Calculated properties

## zinc-blende carborundum, -2.4% uniaxial strain along [001]
PBEsol results
remark: without LO-TO splitting
ω_max(Γ): 798 cm-1
measured: unstrained SiC (3C (zinc blende), F-43m): highest zone-centre phonon 797.5 cm⁻¹ (292 K, FTIR reflectance)

## zinc-blende indium monoarsenide [F-43m], +1.2% biaxial strain in the (111) plane
PBEsol results
remark: without LO-TO splitting
ω_max(Γ): 207 cm-1
measured: unstrained InAs (zinc blende, F-43m): highest zone-centre phonon 218.7 cm⁻¹ (300 K, micro-Raman backscattering)

## Cr5Te8 [P-3m1], at 2 GPa
MACE-MPA-0 (machine-learned potential) results
cell volume per atom: 24.8 Å³ per atom

## CdZnSSe [P3m1], +1% biaxial strain in the (0001) plane, other dimensions held
LDA results
energy relative to the unstrained structure: 1.883 meV/atom
average of the two in-plane principal stresses (tension taken as positive): 1.492 GPa

## Ba2LiOsO6 [Fm-3m], +1.5% biaxial strain in the (111) plane
PW91 results
computed VBM–CBM gap: 0.00 eV

## TaSi2C3 [P3m1]
PET-MAD-S 1.6 (machine-learned potential) results
C44: 94.19 GPa
Poisson's ratio (Hill): 0.246
polycrystalline longitudinal sound velocity: 7.620 km s⁻¹
shear sound speed (polycrystalline): 4.423 km s⁻¹
elastic-constant Debye temperature TD: 645.6 K

## AgCuAl [C2/m]
EAM (force field) results
remark: doubtful: it relaxed to a cell whose proportions differ from the given one's by over 8%; without LO-TO splitting
ω_max(Γ): 272 cm-1

## Ni3Co4 [I4/mmm]
vdW-DF-C09 results
total magnetic moment per atom: 1.18 μB per atom

## HfTiGe2 [Cmmm]
PET-MAD-S 1.6 (machine-learned potential) results
cell volume per atom: 17.2 Å³ per atom

## In3AlP3As [P3m1], -0.75% uniaxial strain along [0001]
PBEsol results
electron effective mass: 0.07 mₑ

## Ga3Al3As5Sb [P3m1]
GFN1-xTB (tight binding) results
cell volume per atom: 23.7 Å³ per atom

## Mo4SSe7 [Pm]
PBE0 results
computed Eg^dir: 2.369 eV

## C40 chromium disilicide, +1.2% uniaxial strain along [0001]
HSEsol results
computed VBM–CBM gap: 1.38 eV
measured: unstrained CrSi2 (C40 hexagonal, P6222): band gap 0.35 eV (indirect)

## W3Al [Pm-3n]
EAM (force field) results
remark: without LO-TO splitting
ω_max(Γ): 289 cm-1

## ScAlN2 [P4/mmm]
PBEsol results
remark: doubtful
lowest zone-center optical phonon frequency (negative if imaginary): 206.4 cm-1

## Au4GaSn [R3]
PET-OMat-S (machine-learned potential) results
formation energy per atom: -0.07 eV/atom